DFT results

formula & symmetry & system & theory & remark & result & experiment \\
\hline
TlAlPAs & R3m & - & PBEsol+D3(BJ) & without LO-TO splitting & highest Γ-point phonon frequency 425 1/cm & - \\
zinc aluminum selenide ZnAl$_2$Se$_4$ & Ama2 & - & DFT (r2SCAN) & - & computed band gap 2.13 eV & ZnAl2Se4 (I-4): band gap 3.52 eV (13 K, optical energy gap) \\
Hf3ZrO8 & P-42m & -0.75% biaxial strain in the (001) plane & DFT (r2SCAN) & - & out-of-plane strain normal to (001) 0.341 % & - \\
wurtzite InP & - & at 1 GPa & PET-MAD-S 1.6 (machine-learned potential) & without LO-TO splitting & highest Γ-point phonon frequency 329 1/cm & InP (zinc blende, F-43m) at ambient pressure: highest zone-centre phonon 305 cm⁻¹ (single crystal, 300 K, Raman scattering) \\
indium scandium aluminum oxide In$_2$ScAlO$_6$ & P4/mmm & at 10 GPa & DFT (PBEsol) & - & V/N 10.7 A^3/atom & - \\
lithium gallium sulfide LiGaS$_2$ & R3m & - & PBEsol+D3 & - & ΔE$_f$ -1.01 eV atom⁻¹ & - \\
lead niobium oxide PbNb$_2$O$_6$ & R3 & - & DFT (PBEsol) & - & computed E$_g$^dir 2.691 eV & - \\
10H-ZnS & - & - & DFT (PBEsol) & - & directional harmonic mean hole mass ⟨1/m$_h$*⟩⁻¹ 0.388 m0 & ZnS (phase not stated): hole mass 0.58 m_e \\